DFT results

Calculations on Ga2AlP3 in I-4m2 (-0.75% biaxial strain in the (001) plane) with r2SCAN yield a lattice constant a of 3.831 Å, a lattice constant c of 16.47 Å, a density of 3.563 g/cm³, a mean distance to the nearest neighbour of 2.356 Å, a shortest distance from P to its first shell of neighbours of 2.355 Å and a longest distance from P to its first shell of neighbours of 2.358 Å.

With r2SCAN, we obtain for Mg2CdZn2Se5 in R3m (+1% biaxial strain in the (0001) plane) an energy relative to the unstrained cell of 1.588 meV/atom and a mean in-plane stress, positive in tension of 0.993 GPa.

With r2SCAN, we obtain for CdGa2Te2Se2 in C2 (remark: without LO-TO splitting) a top optical phonon of 236 cm-1.

With HSE06, we obtain for InGaNSb in Pm (remark: doubtful) a density of states within about 0.2 eV of the Fermi level of 0.227 states/eV per atom.

Calculations on Sn2PbSiO8 in Imm2 (on the lattice of Sn2GeSiO8) with evGW0@r2SCAN yield a calculated smallest direct gap of 3.414 eV.

Calculations on SnGe in P-6m2 (+0.75% uniaxial strain along [0001]) with HSE06 yield a density of states within about 0.2 eV of the Fermi level of 0.012 states/eV per atom.

With rev-vdW-DF2, we obtain for Al2Si2AsP in Cm (remark: doubtful) a mean electron mass of 0.36 m_e.

With WC, we obtain for Na2Cu2SeTe in P-6m2 a volume of 21.8 Å³/atom.

With vdW-DF3-opt2, we obtain for KLiMgTe2 in P3m1 (remark: without LO-TO splitting) a top optical phonon of 310 cm-1.

With LDA, we obtain for ScI3 in R-3 (-1.5% biaxial strain in the (0001) plane) an energy relative to the unstrained cell of 2.438 meV/atom and a mean in-plane stress, positive in tension of -0.749 GPa.

With SCAN, we obtain for 2H delafossite CuAlO2 a calculated smallest direct gap of 2.787 eV.

In the lab, Sb2S3 (antimonite, Pnma) shows a band gap of 1.7 eV. With LDA, we obtain for Sb2S3 in R-3m a calculated band gap of 0.37 eV.

With r2SCAN, we obtain for Ba4BiAs3O10 in P1 an energy of formation of -2.21 eV/atom.

Calculations on MgZnIn in F-43m with LDA yield a bulk modulus of 58 GPa.

With r2SCAN, we obtain for Hg4STe3 in Amm2 (remark: doubtful: two programs disagree under PBEsol) a mean distance to the nearest neighbour of 2.707 Å and a lattice constant c of 12.79 Å.

With r2SCAN+rVV10, we obtain for MnCuZn6 in P4/mmm a density of states within about 0.2 eV of the Fermi level of 0.267 states/eV per atom, a spin polarisation near the Fermi level of -24.38 % and a largest spin moment on one atom of 3.613 μB.

With SCAN, we obtain for B19 WIr in Pmma (-0.75% biaxial strain in the (100) plane) a density of states within about 0.2 eV of the Fermi level of 0.555 states/eV per atom, a mean Fermi velocity of 6.256 10⁵ m/s, an energy relative to the unstrained cell of 4.162 meV/atom and a mean in-plane stress, positive in tension of -6.042 GPa.

Calculations on Ru5TiSi4 in P4/mmm with HSE06 yield a calculated band gap of 0.00 eV.

With r2SCAN, we obtain for Cd5HgTe6 in P3m1 a lowest optical phonon at the zone centre (negative if imaginary) of 16.66 cm⁻¹, a mean lattice thermal conductivity at 300 K of 2.132 W/(m K), a lattice thermal conductivity across the c axis at 300 K of 2.277 W/(m K) and a mean lattice thermal conductivity at 300 K with a single isotope of each element of 2.152 W/(m K).

Calculations on Ca4CoCuAg2N2 in I4/mmm with BEEF-vdW yield a net moment of 0.14 μB/atom.

With PET-MAD-S 1.6 (machine-learned potential), we obtain for Hf3Rh2Pt in P4/mmm an energy of formation of -0.91 eV/atom.

As measured, unstrained GaS (P63/mmc) has a thermal conductivity of 10 W/(m K) (single crystal, in the basal plane, 295 K, steady-state heat flow). Calculations on GaS in R-3m (-0.5% uniaxial strain along [0001]) with r2SCAN+D3(BJ) yield a lowest optical phonon at the zone centre (negative if imaginary) of 83.25 cm⁻¹, a mean lattice thermal conductivity at 300 K of 23.01 W/(m K), a lattice thermal conductivity across the c axis at 300 K of 33.06 W/(m K), a lattice thermal conductivity along the c axis at 300 K of 2.926 W/(m K) and a mean lattice thermal conductivity at 300 K with a single isotope of each element of 24.26 W/(m K).

With r2SCAN+rVV10, we obtain for Na2PbGeTe4 in I-42m a calculated band gap of 0.54 eV.

With r2SCAN, we obtain for ZrTiS4 in Imma a highest zone-centre vibration of the computed cell of 356.7 cm⁻¹.

Calculations on Cd2Zn4S3Se3 in P3m1 (-0.5% biaxial strain in the (10-10) plane) with HSE06 yield a calculated band gap of 1.73 eV.

As measured, InP (F-43m) has a band gap of 1.35 eV (cubic (-43m)). Calculations on zinc-blende InP in F-43m with r2SCAN0 yield a calculated band gap of 2.45 eV.

Calculations on WCu2Ni in Pmmm with HSE06 yield a calculated band gap of 0.00 eV.

Calculations on NaZr2BiTe2 in R-3m (at 4.5 GPa) with HSE06 yield a lowest optical phonon at the zone centre (negative if imaginary) of 81.34 cm⁻¹.

Calculations on HfCuAl in P4/nmm with SevenNet-l3i5 (machine-learned potential) yield an energy of formation of -0.33 eV/atom.

With HSE06, we obtain for Cs2PdH2 in I4/mmm a volume of 27.8 Å³/atom.

Calculations on Al2SiSe in I-42d with PET-OMAD-S (machine-learned potential) yield a shear modulus (Hill average) of 30.96 GPa, a Young's modulus (Hill average) of 79.56 GPa, an elastic constant C11 of 87.82 GPa, an elastic constant C12 of 50.59 GPa, an elastic constant C13 of 46.01 GPa and an elastic constant C33 of 93.94 GPa.

Calculations on Ba2PbS3 in P-3m1 with PBEsol yield a bulk modulus of 51 GPa.